First-principles data

Compound & Space group & Case & Functional & Remark & Average volume per atom [Å3/atom] & measured \\
\hline
tetragonal TiNi & P4/nmm, #129 & under 7.5 GPa & PET-MAD-S 1.6 (machine-learned potential) & - & 12.8 & TiNi (P21/m) at ambient pressure: volume 13.64 Å³/atom (diffraction) \\
cubic BaSrTi$_{2}$O$_{6}$ & Fm-3m, #225 & - & optB88-vdW & doubtful: the cells may differ in a second way, such as a distortion that only some of them made, so their differences needn't come from the stated change & 12.6 & - \\
Ta2AsP & P-6m2 & - & DFT (PBEsol) & - & 16.3 & - \\
LaLuO3 & P3m1 & +0.8% uniaxial strain along [0001] & DFT (PBE) & - & 14.8 & - \\
monoclinic Si$_{2}$CO$_{6}$ & C2, #5 & under 2 GPa & SevenNet-l3i5 (machine-learned potential) & - & 10.5 & - \\
orthorhombic Mg$_{2}$ScTaO$_{6}$ & Pmm2, #25 & - & DFT (PBE) & - & 14.1 & - \\
cubic K2SnBr6 & Fm-3m & - & DFT (PBEsol) & - & 32.4 & - \\
CsCl-type AuZn & - & - & DFT (PBEsol) & - & 15.3 & volume 15.48 Å³/atom (diffraction) \\
monoclinic Na$_{2}$ZnSiO$_{4}$ & Pc, #7 & -1.2% biaxial strain parallel to (001) & DFT (r2SCAN) & - & 12.3 & unstrained Na2ZnSiO4 (Pc): volume 12.51 Å³/atom (diffraction) \\
Rb2NiTe2 & Immm & - & PET-MAD-S 1.6 (machine-learned potential) & - & 33.5 & - \\
HfZr2TiN4 & Fmmm & - & DFT (PBEsol) & - & 11.1 & - \\
spinel FeCr2S4 & Fd-3m & - & DFT (PBE) & - & 17.3 & volume 17.85 Å³/atom (diffraction) \\